Computed values

| Crystal | Space group | System | Functional | Calculated smallest direct gap [eV] | measured |
|---|---|---|---|---|---|
| perovskite F₃KMg | Pm3̄m | +2.4% biaxial strain in (001), no Poisson relaxation | DFT-HSE06 | 9.452 | - |
| B1 BaTe | - | ε_biax = -2% in the (110) plane | WC | 1.710 | - |
| O3-NaO₂Sc | - | pressurized to 4 GPa | HSEsol | 6.565 | - |
| 3C-CSi | F4̄3m | - | DFT (LDA) | 4.508 | smallest direct gap 6.0 eV (cubic, 300 K) |
| MgO₂Zn | P3m1 | under uniaxial strain of +4.5% in the [0001] direction | GW (G0W0@PBE) | 3.395 | MgO2Zn (alloy, P63mc): band gap 4.5 eV (film) |
| Al₂MgO₄ spinel | Fd3̄m | - | PBEsol+D3 | 5.231 | - |
| zinc-blende CdTe | F4̄3m | - | DFT-HSE06 | 1.569 | band gap 1.5 eV (bulk) |
| AsB₂Sb | R3m | ε_biax = +3% in the (112̄0) plane | HSE06@PBE | 1.731 | - |